First-principles data

CoAl2Si (P63/mmc) / r2SCAN / atomic volume 13.1 Å³/atom
CdZnSeTe (Pmm2), +3% biaxial strain in the (001) plane / SOGGA / atomic volume 28.2 Å³/atom
AuIn (P4/nmm) / HSE06 / atomic volume 21.2 Å³/atom
Mg2ZnO3 (Immm) / MACE-MPA-0 (machine-learned potential) / atomic volume 10.9 Å³/atom
α-mercury sulfide, -0.8% biaxial strain in the (11-20) plane / LDA / atomic volume 21.8 Å³/atom [experiment: unstrained HgS (P3221): volume 23.55 Å³/atom (diffraction)]
K3ZnF6 (P-1), -1.5% biaxial strain in the (001) plane / PET-MAD-S 1.6 (machine-learned potential) / atomic volume 16.0 Å³/atom
Cd3HgTe4 (R3m) / r2SCAN+D3(BJ)-ATM / atomic volume 34.8 Å³/atom
MgZrGa2 (P4/mmm) / vdW-DF-C09 / atomic volume 17.8 Å³/atom
K3ClBr2 (P-3m1) / optB88-vdW / atomic volume 34.0 Å³/atom
B2AsSb (R3m), +3% uniaxial strain along [1-100] / LDA / atomic volume 15.6 Å³/atom
strontium selenogallate (I422) / PBEsol / atomic volume 25.9 Å³/atom
NbPtTl (F-43m) / PBEsol / atomic volume 20.3 Å³/atom